formula & space group & measured & method & result \\
\hline
ZnCd2F2Br4 & No. 139 & - & PBEsol & ρ_calc 4.074 g/cm³; average distance from each atom to its closest neighbor 2.325 Å; lattice parameter a 7.870 Å; lattice constant c 8.526 Å; mean nearest-neighbour (NN) distance of cadmium for a coordination number of 2 2.131 Å; mean nearest-neighbour (NN) distance of zinc for a coordination number of 2 2.479 Å \\
Co6Ni2SiGe3 & Pm & - & r²SCAN & ρ_calc 8.873 g/cm³; average distance from each atom to its closest neighbor 2.341 Å; lattice parameter a 4.959 Å; b lattice parameter 3.789 Å; lattice constant c 7.141 Å; cell angle beta (conventional cell) 90.76 deg \\
Ca2Pd2In & No. 15 & a = 10.176, b = 5.741, c = 8.127 Å (X-ray powder and single-crystal diffraction, on the paper's own axes) & r²SCAN & ρ_calc 5.878 g/cm³; average distance from each atom to its closest neighbor 2.840 Å; lattice parameter a 10.16 Å; b lattice parameter 5.741 Å; lattice constant c 8.167 Å; cell angle beta (conventional cell) 104.7 deg \\
defect chalcopyrite ZnGa2Se4 & I-4 & density = 5.21 g/cm³ (defect chalcopyrite, structure assignment uncertain), a = 5.49, c = 10.9 Å & PBE & ρ_calc 4.932 g/cm³; average distance from each atom to its closest neighbor 2.460 Å; lattice parameter a 5.629 Å; lattice constant c 11.07 Å; mean nearest-neighbour (NN) distance of gallium for a coordination number of 4 2.455 Å \\
Sn2HfGeN4 & No. 8 & - & LDA & ρ_calc 7.652 g/cm³; average distance from each atom to its closest neighbor 1.962 Å; mean nearest-neighbour (NN) distance of germanium for a coordination number of 4 1.861 Å; mean nearest-neighbour (NN) distance of hafnium for a coordination number of 4 2.040 Å \\
Ta4CN & P21/m & - & r²SCAN & ρ_calc 15.28 g/cm³; average distance from each atom to its closest neighbor 2.175 Å; lattice parameter a 4.899 Å; b lattice parameter 3.099 Å; lattice constant c 10.74 Å; cell angle beta (conventional cell) 90.08 deg \\
Hf2Nb4B5 & No. 5 & - & PBE & ρ_calc 8.551 g/cm³; average distance from each atom to its closest neighbor 2.281 Å; lattice parameter a 5.712 Å; b lattice parameter 9.877 Å; lattice constant c 5.742 Å; cell angle beta (conventional cell) 110.2 deg \\
NaLi5MnCl8 & Immm & - & PBE & ρ_calc 2.242 g/cm³; average distance from each atom to its closest neighbor 2.579 Å; lattice parameter a 7.382 Å; b lattice parameter 7.537 Å; lattice constant c 10.55 Å; mean nearest-neighbour (NN) distance of sodium for a coordination number of 6 2.721 Å \\
CoNi3Si4 & No. 6 & - & PBEsol & ρ_calc 6.154 g/cm³; average distance from each atom to its closest neighbor 2.257 Å; lattice parameter a 5.105 Å; b lattice parameter 3.276 Å; lattice constant c 11.21 Å; cell angle beta (conventional cell) 90.03 deg \\
MgCd3O4 & P-43m & - & PBEsol & ρ_calc 5.860 g/cm³; average distance from each atom to its closest neighbor 2.063 Å; lattice parameter a 4.941 Å; mean nearest-neighbour (NN) distance of cadmium for a coordination number of 4 2.196 Å; mean nearest-neighbour (NN) distance of magnesium for a coordination number of 4 1.983 Å \\
Pd6Si2Ge & P-6 & - & PBEsol & ρ_calc 9.999 g/cm³; average distance from each atom to its closest neighbor 2.473 Å; lattice parameter a 6.550 Å; lattice constant c 3.430 Å; mean nearest-neighbour (NN) distance of silicon for a coordination number of 9 2.501 Å; mean nearest-neighbour (NN) distance of germanium for a coordination number of 9 2.640 Å \\
ZrCo6Si4Ge2 & No. 156 & - & LDA & ρ_calc 7.635 g/cm³; average distance from each atom to its closest neighbor 2.343 Å; lattice parameter a 4.860 Å; lattice constant c 7.467 Å; mean nearest-neighbour (NN) distance of germanium for a coordination number of 6 2.438 Å; mean nearest-neighbour (NN) distance of silicon for a coordination number of 6 2.369 Å \\
Ge2SnN4 & No. 6 & - & PBEsol & ρ_calc 5.557 g/cm³; average distance from each atom to its closest neighbor 1.875 Å; lattice parameter a 8.231 Å; b lattice parameter 3.197 Å; lattice constant c 8.266 Å; cell angle beta (conventional cell) 118.4 deg \\
Bi4Te3SSe2 & Pm & - & PBE+D3(BJ) & ρ_calc 7.714 g/cm³; average distance from each atom to its closest neighbor 2.915 Å; lattice parameter a 7.351 Å; b lattice parameter 4.243 Å; lattice constant c 10.03 Å; cell angle beta (conventional cell) 104.3 deg \\
Rb2HfI2Cl4 & I4/mmm & - & PBE & ρ_calc 3.710 g/cm³; average distance from each atom to its closest neighbor 2.860 Å; lattice parameter a 7.724 Å; lattice constant c 11.18 Å; mean Cl NN distance 2.445 Å; mean I NN distance 2.895 Å \\
ordered Pt2Si0.75Ge0.25 & No. 123 & - & PBE & ρ_calc 14.74 g/cm³; average distance from each atom to its closest neighbor 2.496 Å; lattice parameter a 5.623 Å; lattice constant c 6.121 Å; mean nearest-neighbour (NN) distance of silicon for a coordination number of 8 2.497 Å; mean nearest-neighbour (NN) distance of germanium for a coordination number of 8 2.545 Å \\
Cr2TaNbSe8 & No. 6 & - & rev-vdW-DF2 & ρ_calc 6.486 g/cm³; average distance from each atom to its closest neighbor 2.516 Å; lattice parameter a 5.945 Å; b lattice parameter 3.483 Å; lattice constant c 12.48 Å; cell angle beta (conventional cell) 90.07 deg \\
CaTe2 & Pa-3 & - & r²SCAN & ρ_calc 4.500 g/cm³; average distance from each atom to its closest neighbor 2.917 Å; lattice parameter a 7.582 Å; mean nearest-neighbour (NN) distance of calcium for a coordination number of 6 3.197 Å \\
Ag4BrCl3 & P-43m & - & r²SCAN & ρ_calc 4.630 g/cm³; average distance from each atom to its closest neighbor 2.608 Å; lattice parameter a 6.051 Å; mean nearest-neighbour (NN) distance of bromine for a coordination number of 4 2.699 Å; mean nearest-neighbour (NN) distance of chlorine for a coordination number of 4 2.595 Å \\
Zr3RuW2Si3 & No. 38 & - & PBE & ρ_calc 9.209 g/cm³; average distance from each atom to its closest neighbor 2.607 Å; lattice parameter a 3.495 Å; b lattice parameter 12.20 Å; lattice constant c 6.996 Å; mean nearest-neighbour (NN) distance of ruthenium for a coordination number of 12 2.877 Å \\
Mg2Zn2SnSiO8 & No. 44 & - & PBEsol & ρ_calc 5.104 g/cm³; average distance from each atom to its closest neighbor 1.876 Å; lattice parameter a 5.897 Å; b lattice parameter 5.970 Å; lattice constant c 8.395 Å; mean nearest-neighbour (NN) distance of tin for a coordination number of 4 1.946 Å \\
Se5S & No. 5 & - & PBE+D3(BJ) & ρ_calc 4.880 g/cm³; average distance from each atom to its closest neighbor 2.354 Å; lattice parameter a 12.16 Å; b lattice parameter 4.150 Å; lattice constant c 6.983 Å; cell angle beta (conventional cell) 124.5 deg \\
Cs4LiAgV2O8 & No. 8 & - & PBEsol & ρ_calc 4.709 g/cm³; average distance from each atom to its closest neighbor 2.085 Å; lattice parameter a 12.37 Å; b lattice parameter 6.010 Å; lattice constant c 8.316 Å; cell angle beta (conventional cell) 90.10 deg \\
In6Ga4P6Sb3As & No. 6 & - & PBE & ρ_calc 4.850 g/cm³; average distance from each atom to its closest neighbor 2.548 Å; lattice parameter a 7.370 Å; b lattice parameter 4.252 Å; lattice constant c 17.58 Å; cell angle beta (conventional cell) 98.01 deg \\
Ta3NbAsP3 & No. 8 & - & r²SCAN & ρ_calc 10.30 g/cm³; average distance from each atom to its closest neighbor 2.539 Å; lattice parameter a 11.98 Å; b lattice parameter 3.347 Å; lattice constant c 6.737 Å; cell angle beta (conventional cell) 106.4 deg \\
Ge2BiSbTe5 & No. 8 & - & PBEsol & ρ_calc 6.708 g/cm³; average distance from each atom to its closest neighbor 2.865 Å; lattice parameter a 13.45 Å; b lattice parameter 6.058 Å; lattice constant c 9.515 Å; cell angle beta (conventional cell) 134.6 deg \\
Bi2Sb2S3TeSe2 & Pm & - & PBE+D3(BJ) & ρ_calc 6.484 g/cm³; average distance from each atom to its closest neighbor 2.796 Å; lattice parameter a 7.021 Å; b lattice parameter 4.054 Å; lattice constant c 18.93 Å; cell angle beta (conventional cell) 97.27 deg \\
Mg3PbO4 & No. 107 & - & rev-vdW-DF2 & ρ_calc 4.150 g/cm³; average distance from each atom to its closest neighbor 2.036 Å; lattice parameter a 5.642 Å; lattice constant c 8.651 Å; mean nearest-neighbour (NN) distance of lead for a coordination number of 4 2.330 Å; mean nearest-neighbour (NN) distance of magnesium for a coordination number of 4 2.004 Å \\
InGaB2N4 & No. 6 & - & PBE & ρ_calc 5.779 g/cm³; average distance from each atom to its closest neighbor 1.679 Å; lattice parameter a 4.743 Å; b lattice parameter 2.943 Å; lattice constant c 5.396 Å; cell angle beta (conventional cell) 90.05 deg \\
Ba2SrPt3Sb3 & R32 & - & PBEsol & ρ_calc 8.651 g/cm³; average distance from each atom to its closest neighbor 2.906 Å; lattice parameter a 7.838 Å; lattice constant c 14.21 Å; mean nearest-neighbour (NN) distance of barium for a coordination number of 12 3.527 Å; mean nearest-neighbour (NN) distance of strontium for a coordination number of 12 3.524 Å \\
Rb2ClF & No. 123 & - & PBEsol & ρ_calc 3.141 g/cm³; average distance from each atom to its closest neighbor 3.099 Å; mean nearest-neighbour (NN) distance of fluorine for a coordination number of 6 3.100 Å; mean nearest-neighbour (NN) distance of chlorine for a coordination number of 6 3.100 Å \\
SnHf2SiO8 & No. 44 & - & PBE & ρ_calc 7.559 g/cm³; average distance from each atom to its closest neighbor 1.928 Å; lattice parameter a 6.622 Å; b lattice parameter 6.728 Å; lattice constant c 6.230 Å; mean nearest-neighbour (NN) distance of silicon for a coordination number of 4 1.814 Å \\